Simulation summary

NbVTi2Si4 in Pmmm by r²SCAN -> electronic DOS in a window of about ±0.2 eV centered on the Fermi energy 0.521 states/eV per atom
B6N5Sb in #189 by GFN1-xTB (tight binding) -> bulk elastic modulus 129 GPa
Pb2BiNbO6 in #123 by vdW-DF-C09 (remark: doubtful: it includes the strain energy of another functional's geometry) -> formation energy from the elements -1.64 eV per atom
NaLiB2F8 in Amm2, -1% biaxial strain in the (010) plane by GGA-PBEsol -> unit cell dimension a 6.523 Å, length of lattice vector b 6.553 Å, length of lattice vector c 6.274 Å, mass density 2.521 g/cm3, mean nearest-neighbor separation 1.533 Å, smallest first-neighbour distance of boron 1.401 Å
CdHgSeTe in #156, -3% biaxial strain in the (0001) plane by r²SCAN -> unit cell dimension a 4.370 Å, length of lattice vector c 7.546 Å, mass density 6.915 g/cm3, mean nearest-neighbor separation 2.685 Å, smallest first-neighbour distance of mercury 2.691 Å, first-shell Hg bond distance (max.) 2.813 Å
AuAgSn2 in #156 by GGA-PBEsol -> formation energy from the elements -0.06 eV per atom
SnSi4Ge5 in #119, +1% uniaxial strain along [001] by GGA-PBEsol -> volume 22.6 A^3/atom
HgSe in P3221 by PET-OMat-S (machine-learned potential) -> volume 29.3 A^3/atom [experimental value: HgSe (F-43m): volume 27.98 Å³/atom (diffraction)]
ZrTiSiGe in #6, +1.6% uniaxial strain along [010], other dimensions held by GGA-PBEsol -> electronic DOS in a window of about ±0.4 eV centered on the Fermi energy 0.417 states/eV per atom, E_strained − E_unstrained 3.054 meV per atom, applied uniaxial stress (σ > 0 for tension) 3.655 GPa
Sc2Pd3Al3 in #115, +0.75% biaxial strain in the (001) plane by LDA -> electronic DOS in a window of about ±0.2 eV centered on the Fermi energy 0.758 states/eV per atom
Mg5Eu6C in #167 by PBE+U -> highest spin moment of any atom 6.780 μ_B
HfV in #187 by MACE-MPA-0 (machine-learned potential) -> volume 18.0 A^3/atom